Calculated properties

| compound | symmetry | case | method | volume [A^3/atom] | observed |
|---|---|---|---|---|---|
| famatinite-type GaIn₃As₄ | - | - | PET-OMat-S (machine-learned potential) | 28.1 | - |
| tetragonal CuAgCaSi₂ | I4̄m2 | at 3 GPa | AM05 | 16.6 | - |
| hexagonal ZnHf₅ | P6̄2m | - | OFR2 | 20.4 | - |
| La4S2TeSeH4 | C2/m | +1.5% biaxial strain in the (010) plane | DFT-PBEsol | 19.2 | - |
| MgHg2Pb2S5 | Imm2 | - | DFT-r2SCAN | 28.7 | - |
| orthorhombic Sn₂Ba₃O₇ | Cmmm | - | rigid-ion Morse (force field) | 15.0 | - |
| monoclinic SnPdS₄ | C2/m | - | vdW-DF2 | 23.2 | - |
| PbHgZn2S4 | R3m | - | DFT (LDA) | 23.0 | - |
| trigonal In₄PSb₃ | P3m1 | - | DFT-HSE06 | 32.6 | - |
| tetragonal Fe₂PbS₄ | I4/m | - | DFT-PBEsol | 19.3 | - |
| half-Heusler SnPdZr | - | - | DFT-PBEsol | 20.9 | volume = 21.05 Å³/atom (diffraction) |
| trigonal InZnAu₂Mg | P3m1 | - | PET-MAD-S 1.6 (machine-learned potential) | 19.6 | - |
| orthorhombic PdTi₂Si₂ | Immm | - | MS1 | 14.9 | - |
| tetragonal Ga₂ZnPt₃ | P4/mmm | - | PET-OMat-S (machine-learned potential) | 15.1 | - |
| trigonal Cd₃Pd₂ | P3̄m1 | - | HISS | 19.9 | - |
| trigonal MoRbTeO₆ | P312 | +0.5% uniaxial strain parallel to [0001] | DFT-r2SCAN | 17.0 | - |
| cubic perovskite ZrCaO₃ | - | - | r2SCAN50 | 13.5 | volume = 12.99 Å³/atom (diffraction) |
| hexagonal Sc₂As | P6̄2m | - | PET-MAD-S 1.6 (machine-learned potential) | 19.7 | - |
| monoclinic CuCr₅ | P2/m | - | SevenNet-l3i5 (machine-learned potential) | 11.7 | - |
| rhombohedral Hg₃CdTe₄ | R3m | - | r2SCAN+D3(BJ)-ATM | 34.9 | - |
| TaGaSeCl4 | C2 | - | DFT-r2SCAN | 28.3 | - |
| Zn2SnSiAsP3 | P1 | - | DFT-r2SCAN | 21.3 | - |
| tetragonal InCuSr₂O₃S | P4/nmm | -0.8% isotropic strain within the (001) plane | SevenNet-0 (machine-learned potential) | 16.6 | - |
| orthorhombic Pt₂Si | Immm | - | rVV10 | 15.2 | Pt2Si (I4/mmm): volume = 15.49 Å³/atom (diffraction) |
| Mg2NiZn3 | R-3m | - | DFT (LDA) | 14.3 | - |
| CO2 | C2/c | - | rVV10 | 15.2 | CO2 (Pa-3): volume = 14.82 Å³/atom (150 K, diffraction) |
| β-Sn | I41/amd | +1.6% biaxial strain in the (100) plane | DFT-HSE06 | 27.6 | unstrained Sn (I41/amd): volume = 27.05 Å³/atom (diffraction) |
| orthorhombic SnMn₂Se₄ | Cmmm | - | DFT-r2SCAN | 23.1 | - |
| LiTlO | R-3m | - | MACE-MPA-0+D3(BJ) (machine-learned potential) | 16.5 | - |
| rhombohedral InSbGeTe₄ | R3m | -1% isotropic strain within the (0001) plane | rVV10 | 31.5 | - |
| A15 AuV₃ | - | +1.2% isotropic strain within the (001) plane | DFT-HSE06 | 14.3 | unstrained AuV3 (Pm-3m): volume = 15.57 Å³/atom (diffraction) |
| cubic TiTe₂ | Fd3̄m | - | DFT-HSE06 | 28.0 | TiTe2 (P-3m1): volume = 26.76 Å³/atom (diffraction) |